* YNbO4 (I-4m2, #119), external pressure of 12 GPa: GGA-PBEsol length of lattice vector a 3.938 angstrom, c lattice constant 10.53 angstrom, theoretical density 5.001 g/cc, average nearest-neighbour interatomic distance 1.974 angstrom, shortest center-to-vertex distance in the Y coordination polyhedron 2.091 angstrom, maximum first-shell Y–neighbour separation r_max 2.091 angstrom; vs observed: YNbO4 (C2/c) at ambient pressure: density = 5.52 g/cm³
* 1T-Li2MnO2: GGA-PBEsol length of lattice vector a 3.169 angstrom, c lattice constant 5.234 angstrom, theoretical density 3.678 g/cc, average nearest-neighbour interatomic distance 1.997 angstrom, shortest center-to-vertex distance in the Li coordination polyhedron 1.937 angstrom, maximum first-shell Li–neighbour separation r_max 2.032 angstrom; vs observed: a = 3.195, c = 5.303 Å (diffraction)
* fcc Ag: GGA-PBE length of lattice vector a 4.144 angstrom, theoretical density 10.06 g/cc, average nearest-neighbour interatomic distance 2.931 angstrom, shortest center-to-vertex distance in the Ag coordination polyhedron 2.931 angstrom, maximum first-shell Ag–neighbour separation r_max 2.931 angstrom; vs observed: a = 4.086 Å (fcc), density = 10.5 g/cm³ (pure)
* MnNiF4 (P-4m2): PBE+U length of lattice vector a 3.624 angstrom, c lattice constant 5.438 angstrom
* ordered Mo0.75W0.25S2 (Imm2, #44), [001] axis strained uniaxially by -0.75%: PBE+D3(BJ) length of lattice vector a 3.155 angstrom, b-axis length 24.19 angstrom, c lattice constant 5.415 angstrom, theoretical density 5.851 g/cc, average nearest-neighbour interatomic distance 2.395 angstrom, shortest center-to-vertex distance in the S coordination polyhedron 2.393 angstrom
* CdS (P63mc), +0.75% uniaxial strain along [0001]: GGA-PBEsol length of lattice vector a 4.105 angstrom, c lattice constant 27.05 angstrom, theoretical density 4.862 g/cc, average nearest-neighbour interatomic distance 2.520 angstrom, shortest center-to-vertex distance in the S coordination polyhedron 2.520 angstrom, maximum first-shell S–neighbour separation r_max 2.524 angstrom; vs observed: unstrained CdS (phase not stated): density = 4.82 g/cm³ (single crystal, hexagonal, class 6mm)
* ordered WSe0.5Te1.5 (P3m1, #156), external pressure of 1.5 GPa: PBE+D3(BJ) length of lattice vector a 3.421 angstrom, c lattice constant 13.30 angstrom, theoretical density 10.22 g/cc, average nearest-neighbour interatomic distance 2.657 angstrom, shortest center-to-vertex distance in the W coordination polyhedron 2.551 angstrom, maximum first-shell W–neighbour separation r_max 2.717 angstrom
* SnC (P63mc), +3% biaxial strain in the (0001) plane: r²SCAN length of lattice vector a 3.676 angstrom, c lattice constant 11.56 angstrom, theoretical density 6.421 g/cc, average nearest-neighbour interatomic distance 2.197 angstrom, shortest center-to-vertex distance in the Sn coordination polyhedron 2.195 angstrom, maximum first-shell Sn–neighbour separation r_max 2.233 angstrom
* TiVFe2 (P4/mmm, #123), [001] axis strained uniaxially by +2.4%: GGA-PBEsol length of lattice vector a 2.842 angstrom, c lattice constant 5.929 angstrom, theoretical density 7.297 g/cc, average nearest-neighbour interatomic distance 2.477 angstrom, shortest center-to-vertex distance in the Ti coordination polyhedron 2.540 angstrom, maximum first-shell Ti–neighbour separation r_max 2.540 angstrom
* K2NaGaAs2 (Ibam, #72): GGA-PBEsol length of lattice vector a 6.701 angstrom, b-axis length 14.78 angstrom, c lattice constant 6.541 angstrom, theoretical density 3.289 g/cc, average nearest-neighbour interatomic distance 2.856 angstrom, shortest center-to-vertex distance in the Na coordination polyhedron 2.942 angstrom; vs observed: a = 6.733, b = 14.809, c = 6.574 Å (diffraction, on the paper's own axes), density = 3.25 g/cm³ (X-ray density)
* arsenopyrite-type FeSbS: GGA-PBEsol length of lattice vector a 5.974 angstrom, b-axis length 5.843 angstrom, c lattice constant 5.960 angstrom, theoretical density 7.260 g/cc, average nearest-neighbour interatomic distance 2.293 angstrom, β (conventional cell) 112.8 degrees; vs observed: a = 6.049, b = 5.934, c = 6.051 Å (single crystal, single-crystal X-ray diffraction, on the paper's own axes), density = 6.72 g/cm³ (gudmundite, measured on natural mineral)
* Li4NiPdAs4 (C2/m, #12), biaxially strained by -1% in the (001) plane: GGA-PBEsol length of lattice vector a 12.46 angstrom, b-axis length 5.311 angstrom, c lattice constant 5.074 angstrom, theoretical density 4.875 g/cc, average nearest-neighbour interatomic distance 2.505 angstrom, shortest center-to-vertex distance in the Ni coordination polyhedron 2.364 angstrom
* PrNi3Ga9 (R32): GGA-PBE length of lattice vector a 7.356 angstrom, c lattice constant 27.84 angstrom
* Ni2BO3F (Pnma, #62): PBE+U length of lattice vector a 9.347 angstrom, b-axis length 3.113 angstrom, c lattice constant 9.501 angstrom
* Bi2STe2 (R3m, #160), external pressure of 3 GPa: PBE+D3(BJ) length of lattice vector a 4.194 angstrom, c lattice constant 28.19 angstrom, theoretical density 8.181 g/cc, average nearest-neighbour interatomic distance 2.936 angstrom, shortest center-to-vertex distance in the Te coordination polyhedron 2.998 angstrom, maximum first-shell Te–neighbour separation r_max 3.236 angstrom; vs observed: Bi2STe2 (tetradymite, R-3m) at ambient pressure: density = 7.3 g/cm³ (natural mineral)
* FeNi2 (Cmmm, #65), biaxially strained by -1.5% in the (100) plane: GGA-PBE length of lattice vector a 3.597 angstrom, b-axis length 10.51 angstrom, c lattice constant 3.504 angstrom, theoretical density 8.687 g/cc, average nearest-neighbour interatomic distance 2.472 angstrom, shortest center-to-vertex distance in the Fe coordination polyhedron 2.468 angstrom; vs observed: unstrained FeNi2 (awaruite, Pm-3m): density = 8.1 g/cm³ (natural mineral, specific gravity, minor Co, S and SiO2)
* Zr3Si3N8 (R3): r²SCAN length of lattice vector a 9.243 angstrom, c lattice constant 6.717 angstrom, theoretical density 4.712 g/cc, average nearest-neighbour interatomic distance 1.802 angstrom
* HoNiSi (Pnma, #62): GGA-PBE length of lattice vector a 6.827 angstrom, b-axis length 4.149 angstrom, c lattice constant 7.118 angstrom
* Mg2CrMoO8 (Amm2, #38): GGA-PBEsol length of lattice vector a 6.349 angstrom, b-axis length 5.623 angstrom, c lattice constant 8.458 angstrom, theoretical density 3.570 g/cc, average nearest-neighbour interatomic distance 1.757 angstrom
* ordered Mg0.75Zn0.25O (Pm-3m, #221): GGA-PBE length of lattice vector a 4.273 angstrom, theoretical density 4.306 g/cc, average nearest-neighbour interatomic distance 2.136 angstrom, shortest center-to-vertex distance in the Mg coordination polyhedron 2.136 angstrom, maximum first-shell Mg–neighbour separation r_max 2.136 angstrom
* PbHgSSe (Pmm2), at 6 GPa: GGA-PBEsol length of lattice vector a 4.028 angstrom, b-axis length 5.550 angstrom, c lattice constant 4.029 angstrom, theoretical density 9.566 g/cc, average nearest-neighbour interatomic distance 2.775 angstrom, shortest center-to-vertex distance in the Pb coordination polyhedron 2.775 angstrom
* SnPtSe4, isolated sheet: r²SCAN length of lattice vector a 3.774 angstrom, b-axis length 6.520 angstrom, average nearest-neighbour interatomic distance 2.554 angstrom, thickness d from the bottommost to the topmost atom 2.999 angstrom
* FeCl3, sheet: r²SCAN length of lattice vector a 6.114 angstrom, average nearest-neighbour interatomic distance 2.381 angstrom, thickness d from the bottommost to the topmost atom 2.714 angstrom
* CdSnO3 (R32, #155): GGA-PBEsol length of lattice vector a 5.567 angstrom, c lattice constant 14.39 angstrom, theoretical density 7.199 g/cc, average nearest-neighbour interatomic distance 2.110 angstrom, shortest center-to-vertex distance in the Cd coordination polyhedron 2.188 angstrom, maximum first-shell Cd–neighbour separation r_max 2.459 angstrom; vs observed: CdSnO3 (perovskite type, Pnma): density = 7.615 g/cm³ (X-ray cell volume)
* LiPtNiF6 (P42nm): PBE+U length of lattice vector a 4.678 angstrom, c lattice constant 9.803 angstrom
* Ti3GeO8 (Cmmm, #65): GGA-PBE length of lattice vector a 6.508 angstrom, b-axis length 6.519 angstrom, c lattice constant 5.916 angstrom, theoretical density 4.555 g/cc, average nearest-neighbour interatomic distance 1.939 angstrom, shortest center-to-vertex distance in the Ge coordination polyhedron 1.914 angstrom
* pyrophanite (MnTiO3), biaxially strained by -1.5% in the (0001) plane: GGA-PBEsol length of lattice vector a 5.002 angstrom, c lattice constant 14.29 angstrom, theoretical density 4.854 g/cc, average nearest-neighbour interatomic distance 1.911 angstrom, shortest center-to-vertex distance in the Ti coordination polyhedron 1.878 angstrom, maximum first-shell Ti–neighbour separation r_max 2.075 angstrom; vs observed: unstrained MnTiO3 (ilmenite, R-3): density = 4.5 g/cm³; unstrained MnTiO3 (pyrophanite, ilmenite type, R-3): a = 5.155, c = 14.18 Å (298 K, X-ray diffraction)
* ordered Ba0.5Ca0.5Se (R-3m, #166), external pressure of 6 GPa: GGA-PBE length of lattice vector a 4.291 angstrom, c lattice constant 21.20 angstrom, theoretical density 4.941 g/cc, average nearest-neighbour interatomic distance 2.989 angstrom, mean Ca-site bond distance (CN = 6) 2.930 angstrom
* wurtzite InP (P6_3mc, #186), [0001] axis strained uniaxially by +1.2%: GGA-PBEsol length of lattice vector a 4.138 angstrom, c lattice constant 6.894 angstrom, theoretical density 4.736 g/cc, average nearest-neighbour interatomic distance 2.546 angstrom, shortest center-to-vertex distance in the P coordination polyhedron 2.546 angstrom, maximum first-shell P–neighbour separation r_max 2.566 angstrom; vs observed: InP (P63mc): a = 4.142, c = 6.801 Å (nanostructure, X-ray diffraction); unstrained InP (F-43m): density = 4.79 g/cm³ (300 K)
* Au3Cu3Sn2 (Amm2, #38): LDA length of lattice vector a 4.239 angstrom, b-axis length 6.019 angstrom, c lattice constant 10.10 angstrom, theoretical density 13.13 g/cc, average nearest-neighbour interatomic distance 2.617 angstrom
* ScInN2 (P2/m): GGA-PBEsol length of lattice vector a 5.586 angstrom, b-axis length 3.238 angstrom, c lattice constant 10.68 angstrom, theoretical density 6.555 g/cc, average nearest-neighbour interatomic distance 2.254 angstrom, β (conventional cell) 99.76 degrees
* HfPtS2Te2 (Pm, #6), biaxially strained by -1% in the (001) plane: rev-vdW-DF2 length of lattice vector a 6.127 angstrom, b-axis length 3.723 angstrom, c lattice constant 6.261 angstrom, theoretical density 8.057 g/cc, average nearest-neighbour interatomic distance 2.548 angstrom, shortest center-to-vertex distance in the S coordination polyhedron 2.470 angstrom